## VNiAs (space group P-62m)
PBEsol results
remark: doubtful: the average over energy may be far from the value at the Fermi level itself, and can even change the other way
density of states within about 0.2 eV of the Fermi level: 1.042 states/eV per atom

## titanium nickelide (space group Pmma), lattice parameters set to TiPd values
PBEsol results
density of states within about 0.2 eV of the Fermi level: 1.212 states/eV per atom
mean Fermi velocity: 2.559 10⁵ m/s

## Cd4 Sb1 Sn1 (space group P4/mmm), lattice parameters set to Mg4SnSb values
LDA results
density of states within about 0.2 eV of the Fermi level: 0.362 states/eV per atom

## Ba2 Na1 Sr1 (space group F-43m)
HISS+SOC results
density of states within about 0.2 eV of the Fermi level: 1.209 states/eV per atom

## TaNb (space group P21/m)
TPSS results
density of states within about 0.2 eV of the Fermi level: 1.395 states/eV per atom
mean Fermi velocity: 4.117 10⁵ m/s

## CaLaPd2As2 (space group P-3m1), +3.6% uniaxial strain along [11-20], other dimensions held
HSE06 results
density of states within about 0.2 eV of the Fermi level: 0.229 states/eV per atom
energy relative to the unstrained cell: 14.11 meV/atom
uniaxial stress, positive in tension: 5.575 GPa

## MnMo4 (space group R-3m)
HSE06 results
remark: not the ground state
density of states within about 0.2 eV of the Fermi level: 0.686 states/eV per atom
spin polarisation near the Fermi level: -9.09 %
largest spin moment on one atom: 4.089 μB

## Au1 Cu1 Hf1 (space group P4/nmm)
TM results
density of states within about 0.2 eV of the Fermi level: 0.461 states/eV per atom

## Ag1 Co7 (space group P4/mmm)
vdW-DF-cx results
density of states within about 0.2 eV of the Fermi level: 1.208 states/eV per atom
spin polarisation near the Fermi level: -74.08 %
largest spin moment on one atom: 1.647 μB

## As3 In4 N1 (space group P3m1), at 6 GPa
HISS results
density of states within about 0.2 eV of the Fermi level: 0.029 states/eV per atom

## tungsten mononitride (space group P63mc)
PBEsol results
density of states within about 0.2 eV of the Fermi level: 0.685 states/eV per atom
mean Fermi velocity: 3.985 10⁵ m/s
Drude plasma energy (mean over directions): 5.467 eV
Drude plasma energy (in the basal plane): 4.806 eV
Drude plasma energy (along c): 6.593 eV
resistivity times mean free path, ρλ (mean over directions): 7.834 10⁻¹⁶ Ω m²

## Ir3 Ru1 (space group I4/mmm)
r2SCAN results
density of states within about 0.2 eV of the Fermi level: 0.875 states/eV per atom
mean Fermi velocity: 6.618 10⁵ m/s
Drude plasma energy (mean over directions): 10.10 eV
Drude plasma energy (in the basal plane): 10.20 eV
Drude plasma energy (along c): 9.904 eV
resistivity times mean free path, ρλ (mean over directions): 4.000 10⁻¹⁶ Ω m²

## Mo1 Se2 Ta1 Te2 (space group P3m1), (0001)-plane biaxial strain: +1.6%
rVV10 results
density of states within about 0.2 eV of the Fermi level: 0.544 states/eV per atom
energy relative to the unstrained cell: 5.924 meV/atom
mean in-plane stress, positive in tension: 2.342 GPa

## La2 N2 Zn1 (space group I4/mmm)
HSE06 results
density of states within about 0.2 eV of the Fermi level: 0.284 states/eV per atom

## Ba4PC (space group P2/m)
HSE03+SOC results
density of states within about 0.2 eV of the Fermi level: 0.559 states/eV per atom

## Si2 Ti1 Zr1 (space group P21/m)
HSE06 results
density of states within about 0.2 eV of the Fermi level: 0.189 states/eV per atom

## C15 ZrCo2 (space group Fd-3m), +1.6% [001] uniaxial strain, lateral dimensions fixed
WC results
density of states within about 0.2 eV of the Fermi level: 1.298 states/eV per atom

## Ba1 Cu1 Zn1 (space group P-6m2)
BLYP results
density of states within about 0.2 eV of the Fermi level: 0.655 states/eV per atom
mean Fermi velocity: 5.472 10⁵ m/s

## In3 Ir2 (space group P-3m1)
r2SCAN+SOC results
density of states within about 0.2 eV of the Fermi level: 0.584 states/eV per atom

## manganese aluminum (space group Pm-3m)
LDA results
density of states within about 0.2 eV of the Fermi level: 1.088 states/eV per atom
mean Fermi velocity: 2.745 10⁵ m/s
spin polarisation near the Fermi level: -82.47 %
largest spin moment on one atom: 1.732 μB
expt.: MnAl (τ, P4/mmm): ordered moment = 1.94 μB (for Mn)

## CdSnS2 (space group P4/mmm), on the lattice of CdPbS2
PBEsol results
density of states within about 0.2 eV of the Fermi level: 0.190 states/eV per atom
mean Fermi velocity: 6.577 10⁵ m/s

## Mn2 Os1 Si1 (space group Pmmm)
PBEsol results
remark: doubtful
density of states within about 0.2 eV of the Fermi level: 0.574 states/eV per atom
mean Fermi velocity: 2.515 10⁵ m/s
spin polarisation near the Fermi level: 79.88 %
largest spin moment on one atom: 2.661 μB

## Mo1 S4 Zr1 (space group Pm), +3% equibiaxial strain in (001), other strain components zero
LDA results
density of states within about 0.2 eV of the Fermi level: 0.720 states/eV per atom
energy relative to the unstrained cell: 23.48 meV/atom
mean in-plane stress, positive in tension: 6.394 GPa

## fcc iridium, +1.6% equibiaxial strain in (111), other strain components zero
PBEsol results
density of states within about 0.2 eV of the Fermi level: 0.968 states/eV per atom
mean Fermi velocity: 7.528 10⁵ m/s
Drude plasma energy (mean over directions): 10.42 eV
Drude plasma energy (in the basal plane): 10.42 eV
Drude plasma energy (along c): 10.41 eV
resistivity times mean free path, ρλ (mean over directions): 3.761 10⁻¹⁶ Ω m²
expt.: Ir (Fm-3m): product of resistivity and mean free path = 3.8 10⁻¹⁶ Ω m² (film, 295 K, by Fuchs' model, Fuchs-Sondheimer fit of resistivity against thickness)